Simulation summary

DFT-r2SCAN run on La2CF2 (space group P-3m1, trigonal) finished: electron effective mass = 0.71 m₀
HISS run on Li6YLuBi4 (space group C2/m, monoclinic) finished: calculated minimum direct energy gap = 0.317 eV, hole effective mass (harmonic mean over directions) = 0.167 m₀
DFT (LDA) run on Al2Se5 (space group C2/m, monoclinic), under uniaxial strain of -3% in the [010] direction finished: atomic volume = 23 Å^3/atom
SOGGA run on SrAuGe3 (space group I4mm, tetragonal) finished: electronic DOS in a window of about ±0.2 eV centered on the Fermi energy = 0.250 states/eV per atom
PET-MAD-S 1.6+D3(BJ) (machine-learned potential) run on SrGeF6 (space group R-3m) finished: atomic volume = 12 Å^3/atom
DFT-r2SCAN run on TaPt2 (space group I4/mmm, tetragonal) finished: formation energy = -0.8 eV per atom
DFT-r2SCAN run on CuAl5 (space group C2/m, monoclinic) finished: electronic DOS in a window of about ±0.2 eV centered on the Fermi energy = 0.374 states/eV per atom, directionally averaged resistivity–mean free path product = 6.570 10⁻¹⁶ Ω m²
PBEsol+DMFT run on TiAlC (space group P4/nmm, tetragonal) finished: highest long-lived on-site d-electron moment in the paramagnetic (PM) phase = 0.084 μB, maximum instantaneous local moment of a d shell = 1.520 μB, m*/m_band = 1.063
HISS run on CsPbBiF6 (space group P312, trigonal) finished: calculated energy gap = 5.3 eV
PET-MAD-S 1.6 (machine-learned potential) run on InGa4AlAs6 (space group P3m1, trigonal) finished: isotropic shear modulus μ (Hill approximation) = 36.78 GPa, Hill Young's modulus E_H = 92.29 GPa, elastic stiffness constant C11 = 115.5 GPa, elastic stiffness constant C12 = 41.94 GPa, elastic stiffness constant C13 = 27.77 GPa, elastic stiffness constant C33 = 138.8 GPa
DFT-HSE06 run on InLiSn (space group F-43m, cubic) finished: atomic volume = 23 Å^3/atom; vs measured: volume = 24.80 Å³/atom (diffraction)
r2SCAN+SOC run on Sc3HfAl8 (space group P3m1) finished: calculated energy gap = 0.0 eV
DFT-PBEsol run on GaIn4P2As3 (space group I-4m2, tetragonal) finished: formation energy = -0.2 eV per atom
DFT-r2SCAN run on Sc2V2O7 (space group C2/m, monoclinic) finished: formation energy = -3.2 eV per atom
DFT-r2SCAN run on Ga3BP4 (space group R3m) (remark: without LO-TO splitting) finished: ω_max(Γ) = 724 cm⁻¹
PET-OMat-S (machine-learned potential) run on GaAl2N3 (space group P63mc, hexagonal), 8 GPa finished: atomic volume = 11 Å^3/atom
DFT-HSE06 run on C15 HfV2 (space group Fd-3m, cubic) finished: frequency of the lowest Γ-point optical mode (negative values denote imaginary frequencies) = -221.2 cm⁻¹
DFT-PBEsol run on ScInN2 (space group Pmmn, orthorhombic) finished: static relative permittivity = 42
PET-OMat-S (machine-learned potential) run on Mn2B2Si (space group Cmmm), -2.4% biaxial strain in the (001) plane (remark: doubtful: it relaxed to a cell whose proportions differ from the given one's by over 8%) finished: frequency of the lowest Γ-point optical mode (negative values denote imaginary frequencies) = 202.2 cm⁻¹
HSE12 run on AgAl2O3Cl (space group Cm, monoclinic) finished: electron effective mass = 0.41 m₀
DFT-PBEsol run on Sr2Cu2Ag (space group Immm, orthorhombic) finished: frequency of the lowest Γ-point optical mode (negative values denote imaginary frequencies) = 80.14 cm⁻¹, dimensionless electron–phonon coupling λ_el-ph = 0.328, mean free path of electrons at 300 K = 8.167 nm
HISS run on Ag3AsSe4 (space group P-43m, cubic) (remark: without LO-TO splitting) finished: ω_max(Γ) = 283 cm⁻¹
DFT-PBEsol run on coloradoite (HgTe), -1.5% [110] uniaxial strain, lateral dimensions fixed finished: calculated energy gap = 0.0 eV; vs measured: unstrained HgTe (F-43m): band gap = 0.0 eV (300 K)
mBEEF run on C1b MnRhSb finished: magnetic moment = 1.3 μB/atom; vs measured: saturation moment per atom = 1.21 μB (C1_b half-Heusler)
SevenNet-0 (machine-learned potential) run on SrTiGe (space group P4/nmm, tetragonal) (remark: doubtful: it relaxed to a cell whose proportions differ from the given one's by over 8%) finished: formation energy = -0.5 eV per atom
DFT-PBEsol run on Zr2NiIn (space group P4/mmm) finished: frequency of the lowest Γ-point optical mode (negative values denote imaginary frequencies) = 96.96 cm⁻¹
DFT-PBEsol run on TaRuAs (space group F-43m, cubic), ε_biax = +3% in the (111) plane, all other strains zero finished: calculated energy gap = 0.2 eV
PBEsol+D3 run on Li2Mg2SbBi (space group P4mm) (remark: without LO-TO splitting) finished: ω_max(Γ) = 337 cm⁻¹
DFT-r2SCAN run on CsAu (space group Fm-3m) finished: calculated energy gap = 2.4 eV; vs measured: CsAu (Pm-3m): optical gap = 2.6 eV (optical absorption)
DFT-r2SCAN run on Ta4GeSi7 (space group Pmm2, orthorhombic) finished: mass per unit volume = 9.349 g cm⁻³, average nearest-neighbor distance ⟨d_NN⟩ = 2.677 Å, lattice parameter a = 3.281 Å, b lattice parameter = 6.562 Å, c-axis length = 8.192 Å, ⟨d_NN⟩ (Ta site, 10-fold coordination) = 2.702 Å
r2SCAN+rVV10 run on NaMoTl2F6 (space group Fm-3m), +2% biaxial strain in the (111) plane finished: atomic volume = 16 Å^3/atom; vs measured: unstrained NaMoTl2F6 (Fm-3m): volume = 16.17 Å³/atom (diffraction)
r2SCAN+D3(BJ)-ATM run on Ba2SrSO6 (space group Fm-3m) finished: atomic volume = 14 Å^3/atom